Computed values

N<sub>2</sub>SrTi [P4/nmm] | HSE06 | theoretical E<sub>g</sub> (direct): 1.99 eV | crystal density: 4.72 g/cm³ [measured: band gap 1.63 eV (polycrystal, optical absorption edge)]
Mn<sub>5</sub>O<sub>8</sub> [C2/m], double counting: following, kelvin: 600 | PBEsol+DMFT at 600 K | minimum of the magnetic-ion character at the VBM and at the CBM (DMFT, 0 if gapless or if the gap is set by a wide band): 59 %
AgMn<sub>3</sub>O<sub>6</sub> [P2/m] | r²SCAN+U | net magnetic moment μ: 0.10 μ_B/atom
BrCuSe<sub>3</sub> [Pmna] | HSEsol | theoretical E<sub>g</sub> (direct): 2.16 eV | crystal density: 5.09 g/cm³ | E<sub>compound</sub> − E<sub>competing</sub> phases: 2 meV per atom
N<sub>3</sub>PSi [Cc], compare: mixture | PBE against the same mixture | formation energy from competing phases (GGA-PBE): 12 meV per atom
TlBO2 [P21] | r2SCAN | crystal density: 5.89 g/cm³ | E<sub>compound</sub> − E<sub>competing</sub> phases: 44 meV per atom | atomization energy per atom: 5.41 eV/atom
F<sub>4</sub>NaNi [Cmc2<sub>1</sub>] | r²SCAN linear response, Monte Carlo | linear-response Néel temperature T<sub>N</sub>: 91 K
AuBaP [P6<sub>3</sub>/mmc] | r²SCAN+rVV10 | volume per atom: 25.4 Å3/atom
Bi2OCl2F2 [P21/m] | r²SCAN+rVV10 | crystal density: 7.25 g/cm³ | atomization energy per atom: 3.62 eV/atom
CuLiNb<sub>2</sub>Se<sub>4</sub> [Pnnm] | r²SCAN+rVV10 | E<sub>form</sub>: -0.94 eV/atom
In<sub>3</sub>KS<sub>4</sub> [I422] | r²SCAN+rVV10 | volume per atom: 24.8 Å3/atom
AlCrO<sub>2</sub> [P2/c] | PBE | E<sub>form</sub>: -2.07 eV/atom
Cu<sub>2</sub>IO<sub>6</sub> [C2/m] | r²SCAN+rVV10 | volume per atom: 11.7 Å3/atom
AgCl<sub>6</sub>Rb<sub>2</sub>Tm [Fm-3m] | r²SCAN+rVV10 | crystal density: 3.81 g/cm³ | E<sub>compound</sub> − E<sub>competing</sub> phases: 13 meV per atom
BaO<sub>2</sub>Zn [I-42d], spin-restricted | r²SCAN+U | volume per atom: 15.7 Å3/atom [measured: BaO2Zn (P3121): volume 16.84 Å³/atom (diffraction)]
As<sub>2</sub>S<sub>4</sub>Sr [P1] | r2SCAN | volume per atom: 27.4 Å3/atom